DFT results

Task: estimate the PBEsol result for Sr4PtO6 in #167.
Answer: volume 15 Å^3/atom
Measurements on it find a volume of 14.81 Å³/atom (diffraction).

Task: estimate the PET-OMat-S (machine-learned potential) result for rutile HfO2 in P42/mnm (+1.5% biaxial strain in the (001) plane).
Answer: volume 13 Å^3/atom
As measured, unstrained HfO2 (P21/c) has a volume of 11.53 Å³/atom (diffraction).

Task: estimate the MACE-MPA-0 (machine-learned potential) result for Ba3Ru2O7 in #139 (+1% axial strain in the [001] direction).
Answer: volume 15 Å^3/atom

Q: What does PET-OMAD-S (machine-learned potential) give for MgZnHf2O6 in #146 ((0001) biaxial strain, ε = -1.6%)?
A: The volume is 11 Å^3/atom.

Q: What does PBEsol give for WAsO4 in #88?
A: The volume is 11 Å^3/atom.

Task: estimate the PBEsol result for SrTaNO2 in Pmc21.
Answer: volume 13 Å^3/atom

Task: estimate the PBE result for In6AsSb5 in P-4m2.
Answer: volume 35 Å^3/atom

Task: estimate the PBE result for chalcopyrite copper indium selenide.
Answer: volume 25 Å^3/atom
Experimentally, it has a volume of 24.29 Å³/atom (diffraction).

Task: estimate the PBEsol result for InGaO3 in #194.
Answer: volume 12 Å^3/atom
In the lab, InGaO3 (P63/mmc) shows a volume of 11.42 Å³/atom (diffraction).

Task: estimate the SevenNet-0 (machine-learned potential) result for cubic Laves phase ScNi2.
Answer: volume 14 Å^3/atom
Experimentally, ScNi2 (Fd-3m) has a volume of 13.72 Å³/atom (diffraction).

Q: What does SevenNet-l3i5 (machine-learned potential) give for cesium manganese triiodide (CsMnI3) in #194?
A: The volume is 42 Å^3/atom.
As measured, CsMnI3 (P63/mmc) has a volume of 40.42 Å³/atom (diffraction).

Task: estimate the SevenNet-l3i5 (machine-learned potential) result for ordered In0.5Ga0.5N in #156 (-3% axial strain in the [11-20] direction).
Answer: volume 14 Å^3/atom